Cs3Zr2I9 (P63/mmc): theory against experiment

Volume
- calculated, r2SCAN+rVV10: 42.52 Å³/atom
- lab: 42.10 Å³/atom (diffraction)